Within PBE, HfNbAlC [P-6m2] (remark: doubtful: it includes the strain energy of another functional's geometry) is found to have an E_f of -0.64 eV per atom.
Ta₂Nb₃CN₄ [Cm] was studied in PET-MAD-S 1.6 (machine-learned potential), where its E_f equals -1.20 eV per atom.
Measurements on NbCl5 (monoclinic, C2/m) find a formation enthalpy of -797.5 kJ/mol, or -1.378 eV/atom (298 K). NbCl₅ [I4/m] was studied in PET-OMat-S (machine-learned potential) (remark: doubtful: it includes the strain energy of another functional's geometry), where its E_f equals -1.35 eV per atom.
Zr₂Si₃C₄Ge [R3m] was studied in r2SCAN (remark: doubtful: it includes the strain energy of another functional's geometry), where its E_f equals -0.11 eV per atom.
Within PBEsol, LiAgF₃ [R3c] (remark: doubtful: it includes the strain energy of another functional's geometry) is found to have an E_f of -1.78 eV per atom.
Within AM05, TiMoN₂ [P3m1] is found to have an E_f of -1.28 eV per atom.
Zn3SeTe2 [P3m1] was studied in LDA (remark: doubtful: it includes the strain energy of another functional's geometry), where its E_f equals -0.44 eV per atom.
Within MACE-MPA-0+D3(BJ) (machine-learned potential), MoSSe [P3m1] is found to have an E_f of -0.84 eV per atom.
Within PBEsol, Sr₂HfSnO₆ [Fm-3m] is found to have an E_f of -2.85 eV per atom.
Measurements on ZrN (Fm-3m) find a formation enthalpy of -365.3 kJ/mol, or -1.893 eV/atom (298 K, NIST-JANAF thermochemical tables). Within LDA, ZrN [P63/mmc] is found to have an E_f of -1.89 eV per atom.
Cr₂Te₃ [P-31c] was studied in LDA (remark: doubtful: it includes the strain energy of another functional's geometry), where its E_f equals -0.04 eV per atom.
Ag₆SiSb [Pmm2] was studied in PBEsol, where its E_f equals 0.08 eV per atom.
ordered Ga₀.₈₇₅In₀.₁₂₅N [Cmmm] was studied in PET-MAD-S 1.6 (machine-learned potential), where its E_f equals -0.14 eV per atom.
cubic Laves phase LuAl2 [Fd-3m] was studied in MACE-MPA-0 (machine-learned potential), where its E_f equals -0.49 eV per atom.
Within WC, Ni3Ga4 [C2/m] (remark: doubtful: it includes the strain energy of another functional's geometry) is found to have an E_f of -0.27 eV per atom.
Within PET-OMAD-S (machine-learned potential), ordered Ta₀.₂Nb₀.₈P [R-3m] is found to have an E_f of -0.66 eV per atom.
Experimentally, NaBi (P4/mmm) has a formation enthalpy of -15.6 kcal/mol (298 K). Within PET-OMat-S (machine-learned potential), NaBi [P4/mmm] is found to have an E_f of -0.29 eV per atom.
Within PBEsol, Hg₂SnSe₂Te [Imm2] is found to have an E_f of -0.21 eV per atom.
ordered ZnS₀.₈Te₀.₂ [I-4m2] was studied in PET-OMat-S (machine-learned potential), where its E_f equals -0.71 eV per atom.
Within PBE, Pb₂ZrSnO₆ [P4mm] is found to have an E_f of -1.92 eV per atom.
CdZrNSb [P3m1] was studied in PET-OMat-S (machine-learned potential), where its E_f equals -0.05 eV per atom.
Within PBEsol, a two-dimensional structure of BiInSb₂Te₆ is found to have an E_f of -0.14 eV per atom.
Ti2HfCN2 [Imm2] was studied in PBEsol, where its E_f equals -1.64 eV per atom.
K2MoAgBr6 [Fm-3m] was studied in PET-OMat-S (machine-learned potential), where its E_f equals -1.08 eV per atom.